{"compound": "BiSbGeO5", "space_group": "Cm", "system": "+1.6% uniaxial strain along [001]", "method": "GGA-PBEsol", "remark": "without LO-TO splitting", "highest-frequency Γ mode without LO–TO splitting [1/cm]": 840}
{"compound": "ordered Ba0.5Ca0.5AgAs", "space_group": "P-3m1", "system": "(11-20)-plane biaxial strain: -2%", "method": "GGA-PBEsol", "remark": "without LO-TO splitting", "highest-frequency Γ mode without LO–TO splitting [1/cm]": 207}
{"compound": "HfV2SiC4", "space_group": "P3m1", "system": "at the lattice parameters of HfCr2SiC4", "method": "SevenNet-l3i5 (machine-learned potential)", "remark": "without LO-TO splitting", "highest-frequency Γ mode without LO–TO splitting [1/cm]": 874}
{"compound": "Ba2IrCu", "space_group": "R3m", "system": "+1.5% biaxial strain in the (0001) plane", "method": "GGA-PBEsol", "remark": "without LO-TO splitting", "highest-frequency Γ mode without LO–TO splitting [1/cm]": 177}
{"compound": "Ag2SbAlTe4", "space_group": "I-4", "method": "PBEsol+D3(BJ)", "remark": "without LO-TO splitting", "highest-frequency Γ mode without LO–TO splitting [1/cm]": 313}
{"compound": "MoNi", "space_group": "P4/mmm", "method": "GGA-PBEsol", "remark": "without LO-TO splitting", "highest-frequency Γ mode without LO–TO splitting [1/cm]": 245}
{"compound": "V4Au", "space_group": "I4/m", "method": "GGA-PBEsol", "remark": "without LO-TO splitting", "highest-frequency Γ mode without LO–TO splitting [1/cm]": 276}
{"compound": "CoPd7", "space_group": "Fm-3m", "method": "HSE12", "remark": "without LO-TO splitting", "highest-frequency Γ mode without LO–TO splitting [1/cm]": 238}
{"compound": "Fr2AsCl5", "space_group": "I4mm", "method": "r²SCAN", "remark": "without LO-TO splitting", "highest-frequency Γ mode without LO–TO splitting [1/cm]": 365}
{"compound": "K3H2Br", "space_group": "P-3m1", "method": "DFT-LDA", "remark": "without LO-TO splitting", "highest-frequency Γ mode without LO–TO splitting [1/cm]": 730}
{"compound": "MnPt8", "space_group": "I4/mmm", "system": "[100], [001] shear strain component = +6.75%", "method": "GGA-PBEsol", "remark": "without LO-TO splitting", "highest-frequency Γ mode without LO–TO splitting [1/cm]": 229}
{"compound": "hydrogen (H)", "space_group": "I4/mmm", "system": "external pressure of 2 GPa", "measured": "H2 (P63/mmc) at ambient pressure: highest zone-centre phonon = 4150 cm⁻¹ (coherent Raman spectroscopy of the Q1(0) vibron)", "method": "r²SCAN+D3(BJ)", "remark": "without LO-TO splitting", "highest-frequency Γ mode without LO–TO splitting [1/cm]": 4408}
{"compound": "lead orthosilicate (Pb2SiO4)", "space_group": "I4/mmm", "method": "MACE-MPA-0 (machine-learned potential)", "remark": "without LO-TO splitting", "highest-frequency Γ mode without LO–TO splitting [1/cm]": 655}
{"compound": "TiSn", "space_group": "P63/mmc", "method": "r²SCAN", "remark": "without LO-TO splitting", "highest-frequency Γ mode without LO–TO splitting [1/cm]": 261}
{"compound": "ordered MgAl0.5Ga1.5O4", "space_group": "R-3m", "method": "HSE", "remark": "without LO-TO splitting", "highest-frequency Γ mode without LO–TO splitting [1/cm]": 723}
{"compound": "two-layer pseudowollastonite (calcium metasilicate)", "system": "under uniaxial strain of +2.4% in the [001] direction, other dimensions fixed", "method": "r²SCAN", "remark": "without LO-TO splitting", "highest-frequency Γ mode without LO–TO splitting [1/cm]": 1152}
{"compound": "lithium azide (LiN3)", "space_group": "I4/mcm", "measured": "LiN3 (C2/m): highest zone-centre phonon = 2092 cm⁻¹ (infrared-active asymmetric azide stretch)", "method": "optPBE-vdW", "remark": "without LO-TO splitting", "highest-frequency Γ mode without LO–TO splitting [1/cm]": 2128}
{"compound": "SrNbNO2", "space_group": "P4mm", "system": "[100], [001] shear strain component = +4.5%", "method": "GGA-PBEsol", "remark": "without LO-TO splitting", "highest-frequency Γ mode without LO–TO splitting [1/cm]": 784}
{"compound": "TiTaInC", "space_group": "P-6m2", "method": "PET-OMAD-S (machine-learned potential)", "remark": "without LO-TO splitting", "highest-frequency Γ mode without LO–TO splitting [1/cm]": 677}
{"compound": "Zr4IrGa", "space_group": "I422", "method": "PET-OMat-S (machine-learned potential)", "remark": "without LO-TO splitting", "highest-frequency Γ mode without LO–TO splitting [1/cm]": 232}
{"compound": "bismuth(III) sulfide (Bi2S3)", "space_group": "P21/m", "method": "HSE", "remark": "doubtful: it relaxed to a cell whose proportions differ from the given one's by over 8%; without LO-TO splitting", "highest-frequency Γ mode without LO–TO splitting [1/cm]": 296}
{"compound": "ordered Cd0.8Hg0.2S0.4Se0.6", "space_group": "R3m", "method": "GGA-PBEsol", "remark": "without LO-TO splitting", "highest-frequency Γ mode without LO–TO splitting [1/cm]": 281}
{"compound": "cadmium hafnate (CdHfO3)", "space_group": "R-3", "system": "+2.4% biaxial strain parallel to (10-10), zero out-of-plane strain", "method": "GGA-PBEsol", "remark": "without LO-TO splitting", "highest-frequency Γ mode without LO–TO splitting [1/cm]": 611}
{"compound": "Sc5AlN6", "space_group": "P-3m1", "method": "PET-OMAD-S (machine-learned potential)", "remark": "without LO-TO splitting", "highest-frequency Γ mode without LO–TO splitting [1/cm]": 673}
{"compound": "Fe3GaAl2", "space_group": "P4/mmm", "method": "GGA-PBEsol", "remark": "without LO-TO splitting", "highest-frequency Γ mode without LO–TO splitting [1/cm]": 345}
{"compound": "MoPd3", "space_group": "Pmm2", "method": "GGA-PBEsol", "remark": "without LO-TO splitting", "highest-frequency Γ mode without LO–TO splitting [1/cm]": 229}
{"compound": "W2Ru3Al", "space_group": "P4/mmm", "method": "HSE", "remark": "without LO-TO splitting", "highest-frequency Γ mode without LO–TO splitting [1/cm]": 340}
{"compound": "BSF", "space_group": "R3m", "method": "rev-vdW-DF2", "remark": "without LO-TO splitting", "highest-frequency Γ mode without LO–TO splitting [1/cm]": 1195}
{"compound": "ordered Mg0.75Cd0.25O", "space_group": "C2/m", "method": "MACE-MPA-0 (machine-learned potential)", "remark": "without LO-TO splitting", "highest-frequency Γ mode without LO–TO splitting [1/cm]": 528}
{"compound": "ordered ZnS0.6Se0.2Te0.2", "space_group": "Imm2", "method": "PET-MAD-S 1.6 (machine-learned potential)", "remark": "without LO-TO splitting", "highest-frequency Γ mode without LO–TO splitting [1/cm]": 313}
{"compound": "Ti2Cr", "space_group": "Cmcm", "system": "uniaxially strained by +2.4% along [010]", "method": "r²SCAN", "remark": "without LO-TO splitting", "highest-frequency Γ mode without LO–TO splitting [1/cm]": 272}
{"compound": "Ag2TlBiCl6", "space_group": "R3", "system": "(0001)-plane biaxial strain: +1%", "method": "r²SCAN", "remark": "without LO-TO splitting", "highest-frequency Γ mode without LO–TO splitting [1/cm]": 252}